DFT results

YCu [Pm-3m] by DFT (LDA) (remark: without LO-TO splitting) -> maximum zone-center phonon frequency (no LO-TO splitting) 150 1/cm
TiNb2CN2 [#187] by DFT (PBEsol) (remark: without LO-TO splitting) -> maximum zone-center phonon frequency (no LO-TO splitting) 672 1/cm
antifluorite rubidium sulfide, +2.4% biaxial strain in the (110) plane by DFT (PBEsol) (remark: without LO-TO splitting) -> maximum zone-center phonon frequency (no LO-TO splitting) 146 1/cm
AlNbC2 [P-6m2] by DFT (r2SCAN) (remark: without LO-TO splitting) -> maximum zone-center phonon frequency (no LO-TO splitting) 598 1/cm
HgZnS2 [P3m1] by Stillinger-Weber (force field) (remark: without LO-TO splitting) -> maximum zone-center phonon frequency (no LO-TO splitting) 449 1/cm
hcp osmium by DFT (PBEsol) (remark: without LO-TO splitting) -> maximum zone-center phonon frequency (no LO-TO splitting) 222 1/cm
Mo2Al3 [#139] by PET-OMAD-S (machine-learned potential) (remark: without LO-TO splitting) -> maximum zone-center phonon frequency (no LO-TO splitting) 374 1/cm
ScCu2 [I4/mmm] by DFT (PBEsol) (remark: without LO-TO splitting) -> maximum zone-center phonon frequency (no LO-TO splitting) 266 1/cm
HfTiC2 [#141] by DFT (r2SCAN) (remark: without LO-TO splitting) -> maximum zone-center phonon frequency (no LO-TO splitting) 635 1/cm
hexagonal zinc sulfide, -0.75% biaxial strain in the (0001) plane by DFT (PBEsol) (remark: without LO-TO splitting) -> maximum zone-center phonon frequency (no LO-TO splitting) 341 1/cm [experiment: unstrained ZnS (F-43m): highest zone-centre phonon = 278 cm⁻¹ (at 16 K, by Raman scattering)]
NbTiMo [#107] by SevenNet-l3i5 (machine-learned potential) (remark: without LO-TO splitting) -> maximum zone-center phonon frequency (no LO-TO splitting) 203 1/cm
β-HgS [F-43m], at 3 GPa by DFT (PBEsol) (remark: without LO-TO splitting) -> maximum zone-center phonon frequency (no LO-TO splitting) 191 1/cm [experiment: HgS (F-43m): highest zone-centre phonon = 177 cm⁻¹ (film, optical spectra)]
zinc-blende ZnSe [F-43m], at 0.5 GPa by DFT (PBEsol) (remark: without LO-TO splitting) -> maximum zone-center phonon frequency (no LO-TO splitting) 213 1/cm [experiment: ZnSe (zinc blende, F-43m) at ambient pressure: highest zone-centre phonon = 205 cm⁻¹ (powder, 300 K, Raman scattering)]
kotulskite (palladium monotelluride) by DFT (PBE) (remark: without LO-TO splitting) -> maximum zone-center phonon frequency (no LO-TO splitting) 168 1/cm
GaAl2P3 [#119] by DFT (PBEsol) (remark: without LO-TO splitting) -> maximum zone-center phonon frequency (no LO-TO splitting) 447 1/cm
rock-salt TaC [Fm-3m] by DFT (PBE) (remark: without LO-TO splitting) -> maximum zone-center phonon frequency (no LO-TO splitting) 539 1/cm
Lu [P63/mmc], at 2 GPa by DFT (PBEsol) (remark: without LO-TO splitting) -> maximum zone-center phonon frequency (no LO-TO splitting) 134 1/cm
Hf3ZrN4 [P-6m2] by DFT (r2SCAN) (remark: without LO-TO splitting) -> maximum zone-center phonon frequency (no LO-TO splitting) 645 1/cm
ScAlN2 [#115] by DFT (PBEsol) (remark: without LO-TO splitting) -> maximum zone-center phonon frequency (no LO-TO splitting) 653 1/cm
antifluorite lithium sulfide [#225], -3% uniaxial strain along [111] by DFT (PBEsol) (remark: without LO-TO splitting) -> maximum zone-center phonon frequency (no LO-TO splitting) 404 1/cm [experiment: unstrained Li2S (Fm-3m): highest zone-centre phonon = 373 cm⁻¹ (powder, Raman spectroscopy)]
rock-salt CaTe [Fm-3m] by DFT (PBE) (remark: without LO-TO splitting) -> maximum zone-center phonon frequency (no LO-TO splitting) 151 1/cm
HfTa2C3 [#164] by PET-OMat-S (machine-learned potential) (remark: without LO-TO splitting) -> maximum zone-center phonon frequency (no LO-TO splitting) 632 1/cm
MoGeC2 [#160] by PET-MAD-S 1.6 (machine-learned potential) (remark: without LO-TO splitting) -> maximum zone-center phonon frequency (no LO-TO splitting) 656 1/cm
hcp titanium by PET-OMAD-S (machine-learned potential) (remark: without LO-TO splitting) -> maximum zone-center phonon frequency (no LO-TO splitting) 228 1/cm